Computed values

YCr2SbO6 (No. 15)
functional: PBE+U
highest spin magnetic moment among all atomic sites: 3.720 μB

La2ScFeO6 (No. 123)
functional: LDA
remark: doubtful
highest spin magnetic moment among all atomic sites: 2.037 μB

MnGa4 (No. 229), +2.4% equibiaxial strain in (001), other strain components zero
functional: PBE
highest spin magnetic moment among all atomic sites: 1.574 μB
lab value: MnGa4 (Im-3m): ordered moment 0.8 μB (for Mn, at 1.5 K, by neutron powder diffraction, on a polycrystal)

BaMnPBi (No. 139)
functional: r2SCAN
highest spin magnetic moment among all atomic sites: 3.873 μB

Cr3RuAg4B2 (No. 127)
functional: PBE
highest spin magnetic moment among all atomic sites: 3.560 μB

CsRbMnHgF6 (No. 131)
functional: LDA+U
highest spin magnetic moment among all atomic sites: 4.398 μB

MnSiO3 (R-3), on the lattice of MnGeO3
functional: MS2
highest spin magnetic moment among all atomic sites: 4.535 μB

BiMnO3 (C2/m)
functional: rev-vdW-DF2
highest spin magnetic moment among all atomic sites: 2.525 μB
lab value: BiMnO3 (monoclinic perovskite, C2): ordered moment 3.2 μB (for Mn, 20 K, neutron powder diffraction)